## LiFe₄P (I422)
DFT (r2SCAN) results
volume: 11.3 Å³/atom

## NaHf2N3 (I4/mmm)
DFT (r2SCAN) results
density: 7.84 g/cm³
energy above competing phases: 85 meV/atom
cohesive energy: 6.27 eV/atom

## C₅H₂N₃Cl (Pmm2)
r2SCAN+D4 results
volume: 26.5 Å³/atom

## elpasolite Rb₂NaYF₆ (Fm-3m)
hybrid DFT (HSE06) results
calculated least direct gap: 8.96 eV

## AgZn2InTe4 (I-42m)
r2SCAN+rVV10 results
formation energy: -0.42 eV/atom

## LiCrTi₂O₆ (I4₁/amd)
DFT (r2SCAN) results
volume: 10.3 Å³/atom

## rhombohedral lanthanum aluminium oxide
G₀W₀@r2SCAN results
calculated excess of the least direct gap over the band gap by G0W0, before the exciton: 0.11 eV

## KCrSCl2 (P4/mmm)
r2SCAN+rVV10 results
formation energy: -1.43 eV/atom

## RbZn₂(BO₃)Br₂ (R32)
hybrid DFT (HSE06) results
calculated band gap: 5.37 eV
experimental value: optical gap = 5.79 eV (UV absorption edge)

## Sc2O2(SO4) (I-42m)
DFT (r2SCAN) results
net magnetic moment: 0.00 μB/atom

## Ca₂CdSb₂ (Pnma)
r2SCAN+rVV10 results
density: 4.95 g/cm³
energy above competing phases: -36 meV/atom
cohesive energy: 3.23 eV/atom

## MnFeGeO4 (Cmc21), transition: Curie
r2SCAN+U fit to orders results
Curie-Weiss temperature by the fit to orders: -54 K

## Mg₂SnSe₄ (I-4)
HSEsol results
calculated band gap: 2.32 eV

## Ag₂UCl₆ (P321)
r2SCAN+rVV10 results
bulk modulus: 45 GPa

## ZrNi2Ge2 (I4/mmm)
DFT (r2SCAN) results
volume: 14.7 Å³/atom

## Y₂Pt₃Al (R-3m)
DFT (r2SCAN) results
calculated band gap: 0.00 eV

## NaLi₂AlF₆ (Pna2₁)
DD-r2SCANH results
excess of the least direct gap over the band gap by DD-r2SCANH: 0.00 eV

## dicesium telluride (Pnma)
DFT (PBE) results
formation energy: -1.02 eV/atom
experimental value: formation enthalpy = -361.42 kJ/mol (solution calorimetry)

## YMg₂Ga (Cmcm)
DFT (r2SCAN) results
density: 3.78 g/cm³
energy above competing phases: 65 meV/atom
cohesive energy: 2.97 eV/atom
states at Fermi level: 0.51 per eV per atom

## Na₄Sn₅Bi₃ (R3m)
DFT (r2SCAN) results
formation energy: -0.22 eV/atom

## Na₃MgSbTe (R3m)
an optimally tuned hybrid (PBE-based) results
tuned share of exact exchange at short range: 43.9 %
spread of the Wannier function that it's tuned on: 3.33 Å²

## Pb₅Fe₂O₇Cl₂ (I4/mmm)
DFT (r2SCAN) results
formation energy: -1.39 eV/atom

## Ba₂Mg₁₄Al₃ (R-3m)
DFT (r2SCAN) results
density: 2.45 g/cm³
energy above competing phases: -2 meV/atom
cohesive energy: 2.14 eV/atom
states at Fermi level: 0.42 per eV per atom

## KHg₄ (Cmcm)
DFT (r2SCAN) results
formation energy: -0.16 eV/atom
experimental value: KHg4 (phase not stated): formation enthalpy = -21.5 kcal/mol (298 K)

## RaCdTl (P63/mmc)
DFT (r2SCAN) results
volume: 36.2 Å³/atom

## FePCl₈ (Pbcm)
r2SCAN+U+rVV10 results
calculated least direct gap: 2.90 eV

## PtSi₂O₆ (C2/m)
r2SCAN+rVV10 results
net magnetic moment: 0.00 μB/atom

## Th₂AlSn (Fm-3m)
DFT (r2SCAN) results
largest atomic moment: 0.30 μB
magnetisation: 0.14 T
size of the spin polarisation at Fermi level: 6 %
lead of parallel spins over the best other order: 10 meV per magnetic atom

## LuNi4BeSb (F-43m)
DFT (r2SCAN) results
formation energy: 0.22 eV/atom

## LiHf₂AsSe₃ (P-1)
hybrid DFT (HSE06) results
calculated least direct gap: 0.93 eV

## spinel Yb₂MnSe₄
DFT (r2SCAN) results
remark: the magnetic order is undecided
net magnetic moment: 0.86 μB/atom

## SrPdAs (P6₃/mmc)
DFT (r2SCAN) results
volume: 23.7 Å³/atom